Computed values

Formula	Space group	System	measured	Method	Remark	Result
monoclinic InTaO4	-	on the r2SCAN structure	-	an optimally tuned hybrid with spin-orbit coupling	-	computed minimum direct band gap 6.07 eV
V2AlC MAX phase	-	-	-	PET-OMAD, harmonic, on a structure that the potential relaxed and DFT didn't	without LO-TO splitting	top zone-centre optical mode 714 cm⁻¹
Li2GeO3	Cmc21	-	a = 9.634, b = 5.481, c = 4.843 Å (diffraction, on the paper's own axes)	hybrid DFT (HSE06)	-	unit-cell parameter a 9.601 Å; lattice parameter b 5.463 Å; c-axis length 4.862 Å
calcite-type VBO3	R-3c	-	-	PBE0	-	spin magnetic moment μS on the vanadium atom 1.60 μ_B
cubic BP	-	-	highest zone-centre phonon 794 cm⁻¹ (zinc blende, 300 K, Raman scattering)	r2SCAN+rVV10	without LO-TO splitting	top zone-centre optical mode 822 cm⁻¹
Rb2Cu2TiS4	P42/mcm	on the r2SCAN structure	-	HLE17	-	computed minimum direct band gap 2.07 eV
beta-GeS2	-	-	volume 25.78 Å³/atom (diffraction)	HSE06+D3	-	volume 24.7 Å3/atom
AsI3	R-3	-	a = 7.19, c = 21.38 Å (DO5)	DFT (r2SCAN)	-	c-axis length 21.817 Å
ZnWO4	P2/c	-	bulk modulus 145 GPa (wolframite, powder, high-pressure x-ray diffraction)	r2SCAN0	-	compression modulus 169 GPa
W5Si3-type V5Si3	-	-	volume 13.21 Å³/atom (diffraction)	DFT (r2SCAN)	-	volume 12.8 Å3/atom
Ca2Mg5Si8O22(OH)2	C2/m	-	refractive index 1.62 (tremolite, at 589 nm, single value for birefringent crystal), size of the birefringence 0.027 (tremolite)	revPBE	of the electrons alone, at long wavelengths	real part of the refractive index 1.64; Δn 0.0397
K3B6O10Cl	R3m	on the r2SCAN structure	-	B3LYP	-	computed band-gap energy 7.22 eV
tetragonal Zn3P2	-	-	formation enthalpy -0.359 eV per atom (give or take 0.022, from black phosphorus, at 298 K, from electromotive forces of galvanic cells)	DFT (r2SCAN)	-	formation energy per atom -0.27 eV/atom
MgCu2-type CaAl2	-	-	Young's modulus 85.5 GPa (nanoindentation), C11 97 GPa	r2SCAN+D3	-	modulus of elasticity in shear (isotropic) 48.0 GPa; Young's modulus (isotropic average) 115 GPa; isotropic Poisson's ratio 0.197; C11 129 GPa; C12 30.5 GPa; C13 30.5 GPa
C11b MoSi2	-	-	bulk modulus 193.5 GPa (tetragonal, sample density 6.041 g/cm3, about 97% dense)	AM05	-	compression modulus 226 GPa
Fe2Mo3O8	P63mc	-	ordered moment 4.61 μB (hexagonal polar, for Fe, 1.7 K, neutron powder diffraction)	rVV10	-	spin magnetic moment μS on the iron atom 3.28 μ_B; spin magnetic moment μS on the molybdenum atom 0.06 μ_B